Computed values

* ordered Ge₀.₅Si₀.₅C (P6̄m2, No. 187), P-6m2 order with 0% unlike pairs: rev-vdW-DF2 atomic volume 15.0 Å3/atom
* AgO (I41/a), +3% biaxial strain in the (100) plane: PET-OMAD-S+D3(BJ) (machine-learned potential) atomic volume 12.9 Å3/atom; vs expt.: unstrained AgO (I41/a): volume = 13.31 Å³/atom (diffraction)
* Sc₅AlN₆ (C2/m, No. 12), -2% biaxial strain in the (001) plane: SevenNet-l3i5 (machine-learned potential) atomic volume 10.8 Å3/atom
* Ti₄InAlC₂ (P6̄m2, No. 187), +1.5% biaxial strain in the (0001) plane: PET-OMAD-S (machine-learned potential) atomic volume 14.5 Å3/atom
* Mo₂SSe₂Te (P3m1, No. 156), P3m1 order with 27% unlike pairs: PBE+D3(BJ) atomic volume 20.0 Å3/atom
* HfNb2N3 (I4/mmm), +1.5% biaxial strain in the (110) plane: MACE-MPA-0 (machine-learned potential) atomic volume 11.6 Å3/atom
* Pb₂CdSn₃Te₆ (P4/mmm, No. 123), +0.5% uniaxial strain along [110]: GGA-PBE atomic volume 33.5 Å3/atom
* MnFePtNi (Pmmm, No. 47), -2.4% biaxial strain in the (001) plane: LDA atomic volume 11.5 Å3/atom
* PtAg2H2 (Immm), -0.75% uniaxial strain along [010]: GGA-PBEsol atomic volume 11.4 Å3/atom
* HfNbO4 (P-4m2): GGA-PBE atomic volume 11.0 Å3/atom
* Mg2ReB6 (P6/mmm): GGA-PBEsol atomic volume 9.1 Å3/atom
* CaPbTe₂ (P4/mmm, No. 123): TPSS atomic volume 34.0 Å3/atom
* WZ AlAs, +1.5% biaxial strain in the (0001) plane: LDA atomic volume 23.0 Å3/atom; vs expt.: unstrained AlAs (F-43m): volume = 22.67 Å³/atom (diffraction)
* BaMnSb₂ (I4/mmm, No. 139): PET-OMat-S (machine-learned potential) (remark: not the ground state) atomic volume 30.5 Å3/atom; vs expt.: volume = 31.22 Å³/atom (diffraction)
* CuSbSe2 (R3m): GGA-PBEsol atomic volume 25.0 Å3/atom
* ordered Ge₀.₇₅Si₀.₂₅ (P6₃mc, No. 186), -2.4% biaxial strain in the (0001) plane: MACE-MPA-0 (machine-learned potential) atomic volume 21.8 Å3/atom